Q: What does LDA give for rhombohedral AlInO$_3$ [R3c] (-2% biaxial strain in the (0001) plane)?
A: The energy relative to the unstrained cell is 12.47 meV/atom and the mean in-plane stress, positive in tension is -10.34 GPa.

In experiments on HFeO2 (Pnma) at ambient pressure, the ordered moment is 3.8 μB (powder, for Fe, quoted from Bocquet and Kennedy).
Q: What does revTPSS give for HFeO2 [P-1] (at 4 GPa)?
A: The largest spin moment on one atom is 3.785 μB.

Task: estimate the PET-OMat-S (machine-learned potential) result for Y3C2Br [P-3m1] (+1.5% biaxial strain in the (0001) plane).
Answer: energy relative to the unstrained cell 5.353 meV/atom and mean in-plane stress, positive in tension 2.867 GPa

Task: estimate the MACE-MPA-0 (machine-learned potential) result for LaIr3 [R-3m].
Answer: volume 18.9 Å³/atom

Experimentally, ThNiSn (F-43m) has a volume of 23.31 Å³/atom (diffraction).
Q: What does SCAN give for ThNiSn [F-43m]?
A: The volume is 23.2 Å³/atom.

Task: estimate the r²SCAN result for orthorhombic CaCO$_3$ (calcium carbonate) [Pnma] (+0.8% biaxial strain in the (001) plane).
Answer: energy relative to the unstrained cell 0.327 meV/atom and mean in-plane stress, positive in tension 0.706 GPa

Q: What does PBEsol give for tetragonal NbTiSr$_2$O$_6$ [P4/mmm] (+1% biaxial strain in the (001) plane)?
A: The density of states within about 0.2 eV of the Fermi level is 0.195 states/eV per atom, the energy relative to the unstrained cell is 2.831 meV/atom and the mean in-plane stress, positive in tension is 3.927 GPa.

Q: What does PBEsol give for trigonal ordered Cd$_{0.5}$Zn$_{0.5}$S [P3m1] (+1% biaxial strain in the (0001) plane)?
A: The volume is 22.1 Å³/atom.

Q: What does PBEsol give for cubic FeMgSrH$_6$ [F$\bar{4}$3m]?
A: The calculated band gap is 1.42 eV.

In the lab, unstrained AlTaO4 (C2/m) shows a volume of 11.73 Å³/atom (diffraction).
Q: What does PET-MAD-S 1.6 (machine-learned potential) give for monoclinic AlTaO$_4$ (aluminium tantalate) [C2/m] (+4.5% uniaxial strain along [010])?
A: The volume is 12.0 Å³/atom.

Q: What does PBE+D3(BJ) give for hexagonal PtSTe [P6$_3$mc]?
A: The density is 9.570 g/cm³, the mean distance to the nearest neighbour is 2.568 Å, the lattice constant a is 3.619 Å, the lattice constant c is 10.86 Å and the mean distance from the Pt site to its 6 nearest neighbours is 2.594 Å.

Task: estimate the PBE result for Ba2NbSnO6 [P4/mmm].
Answer: density of states within about 0.2 eV of the Fermi level 0.071 states/eV per atom

Q: What does PET-MAD-S 1.6 (machine-learned potential) give for orthorhombic Sn$_4$Cu [Ccce] (remark: doubtful)?
A: The shear modulus (Hill average) is 17.76 GPa, the Young's modulus (Hill average) is 48.31 GPa, the Poisson's ratio (Hill average) is 0.360, the longitudinal speed of sound in a polycrystal is 3.366 km/s, the transverse speed of sound in a polycrystal is 1.574 km/s and the elastic Debye temperature is 180.6 K.

Task: estimate the PBE result for monoclinic AlBP$_2$ [Pm] (+1% uniaxial strain along [001], other dimensions held).
Answer: hole mass (harmonic mean over directions) 0.364 m_e, energy relative to the unstrained cell 1.125 meV/atom and uniaxial stress, positive in tension 2.456 GPa

Q: What does PET-OMat-S (machine-learned potential) give for Ce2FeAlO6 [P4/mmm]?
A: The volume is 11.4 Å³/atom.

In the lab, unstrained SiC (R3m) shows a volume of 10.36 Å³/atom (diffraction).
Task: estimate the r²SCAN result for 4H-carborundum [P6$_3$mc] (+3% uniaxial strain along [0001]).
Answer: volume 10.6 Å³/atom

Q: What does PBEsol give for rock-salt LaAs [Fm-3m] (+1.5% uniaxial strain along [110])?
A: The lowest optical phonon at the zone centre (negative if imaginary) is 122.2 cm⁻¹.

Task: estimate the rev-vdW-DF2 result for GeBi3SbTe7 [P3m1].
Answer: mean electron effective mass 0.11 m_e

Q: What does PBEsol give for Sn2ZrTiO6 [P4mm] (remark: doubtful: it includes the strain energy of another functional's geometry)?
A: The formation energy is -2.41 eV/atom.

In experiments on unstrained AgCrS2 (R3m), the ordered moment is 2.66 μB (for Cr, 1.5 K, neutron powder diffraction).
Q: What does PBEsol give for rhombohedral AgCrS$_2$ (silver chromium disulfide) [R3m] (-4.5% biaxial strain in the (0001) plane, other dimensions held)?
A: The largest spin moment on one atom is 2.718 μB, the energy relative to the unstrained cell is 45.21 meV/atom and the mean in-plane stress, positive in tension is -9.768 GPa.

Task: estimate the PBE result for L12 Cu$_3$Au [Pm$\bar{3}$m].
Answer: density of states within about 0.2 eV of the Fermi level 0.271 states/eV per atom, mean Fermi velocity 8.622 10⁵ m/s, Drude plasma energy (mean over directions) 7.346 eV and resistivity times mean free path, ρλ (mean over directions) 9.244 10⁻¹⁶ Ω m²

Task: estimate the PET-OMAD-S (machine-learned potential) result for tetragonal Sn$_5$MgAs$_4$ [P$\bar{4}$2m].
Answer: lowest optical phonon at the zone centre (negative if imaginary) -30.95 cm⁻¹

Q: What does r²SCAN give for trigonal CoBa$_3$Si$_2$O$_8$ [P$\bar{3}$m1]?
A: The largest spin moment on one atom is 2.730 μB.

Task: estimate the HSE06@PBE result for tetragonal HfAl$_2$CaO$_6$ [P4/mmm].
Answer: calculated smallest direct gap 4.790 eV